Computed values

Ti₂Ni₂Au (No. 127); AM05; density of states within about 0.2 eV of the Fermi level 0.634 states/eV per atom
RbCuInF₆ (No. 162); SevenNet-0 (machine-learned potential); bulk modulus 23 GPa
Cu₃TaS₃Te (No. 160), +2% uniaxial deformation along [1-100], cell otherwise fixed; rev-vdW-DF2; mean electron mass 1.15 m_e
Ga₂SnTe (No. 122), +3% strain applied along the [100] axis; PBE0; calculated band gap 1.00 eV
C₄H₇BrINS₂ (No. 9), -4.5% uniaxial deformation along [100], cell otherwise fixed; M08-HX; calculated smallest direct gap 5.963 eV
Y₂NiPdAs₂ (No. 26); PBEsol+DMFT; largest lasting moment of a d shell in the paramagnet 0.019 μB; largest instantaneous moment of a d shell 0.963 μB; mass enhancement of the quasiparticles 1.053
Mg₂ZnHgSSe₃ (No. 6), under an applied pressure of 2 GPa; optB88-vdW; mean electron mass 0.12 m_e
Tl2SnF6 (Fm-3m); DFT-r2SCAN; calculated smallest direct gap 4.950 eV
ordered Al₀.₅Ga₀.₅B₂ (No. 71); DFT-r2SCAN; energy of formation 0.20 eV/atom
ScSiNO2 (Imma); PBE0; calculated smallest direct gap 3.611 eV
NbPtCo₂ (No. 38); DFT (LDA); density of states within about 0.2 eV of the Fermi level 0.763 states/eV per atom; spin polarisation near the Fermi level -11.42 %; largest spin moment on one atom 0.447 μB
Zn5HgS4Se2 (P3m1); SevenNet-0 (machine-learned potential); volume 22.4 Å³/atom
4Hc-TaSe2 (P63mc); rev-vdW-DF2; volume 21.9 Å³/atom; vs experiment: volume = 21.75 Å³/atom (diffraction)
NbNi₆Si (No. 123); DFT-PBEsol; calculated band gap 0.00 eV
Ta₂Ni₁₂Si₇ (No. 147); DFT-HSE06; calculated band gap 0.00 eV
In3BP2As2 (Cmm2); HLE17 (remark: doubtful); hole mass (harmonic mean over directions) 0.153 m_e
Au₂Ni₂SnBi (No. 63); DFT-r2SCAN; energy of formation 0.01 eV/atom
Ta₂MoCrN₄ (No. 187); TM; density of states within about 0.2 eV of the Fermi level 0.456 states/eV per atom
Mg₆MnAs₂ (No. 189), +0.75% strain applied along the [0001] axis; TM; net moment 0.42 μB/atom
Fe₅Co₆Ga (No. 65); WC; density of states within about 0.4 eV of the Fermi level 0.778 states/eV per atom; spin polarisation near the Fermi level -57.47 %; largest spin moment on one atom 2.741 μB
ICl₃ (No. 2); r2SCAN+D3(BJ); energy of formation -0.42 eV/atom; vs experiment: formation enthalpy = -89.5 kJ/mol (298 K)
Ag₃TeO₃F₃ (No. 146); CAM-B3LYP (remark: doubtful: it relaxed to a cell whose proportions differ from the given one's by over 8%); calculated band gap 4.86 eV
rhombohedral LaGaO3 (R-3c), +1.8% shear strain between [0001] and [1-100]; WC; mean electron mass 0.51 m_e
Ag₂HfSeO₆ (No. 146); SevenNet-l3i5 (machine-learned potential); lowest optical phonon at the zone centre (negative if imaginary) 66.15 cm⁻¹
CaCu₂O₃ (No. 59), -3% strain applied along the [100] axis; HISS; calculated band gap 0.00 eV
KLiMnCl₆ (No. 149); DFT-PBEsol (remark: doubtful); hole mass (harmonic mean over directions) 3.595 m_e
ScTiNi2 (P4/mmm); DFT-HSE06; calculated band gap 0.00 eV
Ga₂Si₄O₁₁ (No. 2); MACE-MPA-0+D3(BJ) (machine-learned potential); volume 13.8 Å³/atom
Ba₃As₂S₈ (No. 164), under biaxial strain of +0.75% in the (0001) plane; DFT-PBEsol (remark: doubtful); hole mass (harmonic mean over directions) 0.680 m_e
UAuCu₄ (No. 216); MACE-MPA-0 (machine-learned potential) (remark: not the ground state); volume 15.2 Å³/atom
Re₃Pt₁₂Co (No. 123); DFT-PBEsol; net moment 0.15 μB/atom
H8P2ClF (F-43m); DFT-PBEsol; mean electron mass 0.74 m_e